Calculations on SnSi₂Ge₃ (space group No. 119) with DFT-PBE yield a volume of 24.5 Å³/atom.
With PET-OMat-S (machine-learned potential), we obtain for Hg₂AuBi (space group No. 216) (at 1.5 GPa) a volume of 23.9 Å³/atom.
Calculations on MgLu₂O₄ (space group No. 139) with MACE-MPA-0+D3(BJ) (machine-learned potential) yield a volume of 11.2 Å³/atom.
Calculations on dicalcium germanide (space group No. 194) (at 4 GPa) with DFT-PBEsol yield a volume of 23.6 Å³/atom. In experiments on Ca2Ge (P63mc) at ambient pressure, the volume is 31.39 Å³/atom (diffraction).
Calculations on Nb₂CN (space group No. 156) (+1.5% (0001) biaxial strain) with DFT-PBEsol yield a volume of 13.4 Å³/atom.
Calculations on layered perovskite potassium tetrafluoronickelate(II) with DFT-PBE yield a volume of 15.6 Å³/atom. As measured, K2NiF4 (I4/mmm) has a volume of 15.06 Å³/atom (diffraction).
With GFN1-xTB (tight binding), we obtain for Bi4SSeTe4 (space group C2/m) a volume of 27.8 Å³/atom.
With rigid-ion Morse (force field), we obtain for antifluorite lithium oxide (at 4 GPa) a volume of 8.0 Å³/atom. As measured, Li2O (Fm-3m) at ambient pressure has a volume of 8.26 Å³/atom (diffraction).
With DFT-PBEsol, we obtain for ordered Pt₃Ge₀.₅Si₀.₅ (space group No. 123) (at 1.5 GPa) a volume of 14.6 Å³/atom.
With DFT-PBEsol, we obtain for PbAl₂S₄ (space group No. 66) (-1% (001) biaxial strain) a volume of 22.2 Å³/atom.
With DFT-PBEsol, we obtain for magnesium germanium nitride (space group No. 156) (-2.25% (0001) biaxial strain) a volume of 11.6 Å³/atom.
Calculations on copper aluminum oxide (space group No. 99) with DFT-PBEsol yield a volume of 10.5 Å³/atom. When CuAlO2 (R-3m) is measured, the volume is 10.04 Å³/atom (diffraction).
With DFT-PBE, we obtain for Sr₂ZrRuO₆ (space group No. 127) a volume of 13.3 Å³/atom.
Calculations on lithium tantalate (space group No. 148) (ordered, space group R3, 57% unlike pairs) with DFT-PBE yield a volume of 15.2 Å³/atom. Experimentally, LiTaO3 (R3c) has a volume of 10.56 Å³/atom (diffraction).
Calculations on ordered SnSSe₀.₅Te₀.₅ (space group No. 156) with PBE+D3(BJ) yield a volume of 25.2 Å³/atom.
Calculations on ZrTiWC (space group No. 187) with DFT-PBEsol yield a volume of 14.6 Å³/atom.
With PET-OMAD-S (machine-learned potential), we obtain for tantalum pentoxide (space group No. 65) a volume of 13.8 Å³/atom. Measurements on Ta2O5 (Pmmm) find a volume of 12.73 Å³/atom (diffraction).
Calculations on indium nitride with RPBE yield a volume of 16.3 Å³/atom. As measured, it has a volume of 15.39 Å³/atom (diffraction).
Calculations on PbBiSbTe4 (space group I-4m2) (at 4 GPa) with DFT-PBEsol yield a volume of 31.7 Å³/atom.
Calculations on TaWS₂Se₂ (space group No. 187) with r2SCAN+D3(BJ) yield a volume of 19.9 Å³/atom.
Calculations on NbNiSi (space group No. 216) with AM05 yield a volume of 14.7 Å³/atom.
Calculations on BaAl₂HfO₆ (space group No. 121) with DFT-PBEsol yield a volume of 10.6 Å³/atom.
Calculations on BaHfO₂F₂ (space group No. 160) with SevenNet-0 (machine-learned potential) yield a volume of 14.9 Å³/atom.
Calculations on KLaTi₂O₆ (space group No. 38) (-1% (001) biaxial strain) with DFT-PBEsol yield a volume of 11.6 Å³/atom.
Calculations on HfO2 (space group Pbca) with PET-OMAD-S+D3(BJ) (machine-learned potential) yield a volume of 12.7 Å³/atom. Experimentally, HfO2 (Pbca) has a volume of 11.04 Å³/atom (diffraction).
Calculations on Cr₃Ta₃C₄ (space group No. 164) (at 5 GPa) with LAK (remark: doubtful) yield a volume of 11.9 Å³/atom.
With SevenNet-0 (machine-learned potential), we obtain for Fe₅Co₂Pd₂Ni (space group No. 38) a volume of 12.5 Å³/atom.
Calculations on CdMnPI (space group Cm) (-2% biaxial strain in the (001) plane) with DFT-PBEsol yield a volume of 23.1 Å³/atom.
With DFT-PBEsol, we obtain for NiCu₃ (space group No. 221) a volume of 11.0 Å³/atom.
Calculations on cubic lanthanum aluminate (space group No. 221) (at 9 GPa) with BLYP yield a volume of 11.0 Å³/atom. Measurements on LaAlO3 (Pm-3m) at ambient pressure find a volume of 11.08 Å³/atom (diffraction).
With DFT-PBE, we obtain for CaCo2B2 (space group Fddd) a volume of 12.2 Å³/atom.
With DFT-PBE, we obtain for L10 TiGa (space group P4/mmm) a volume of 15.8 Å³/atom.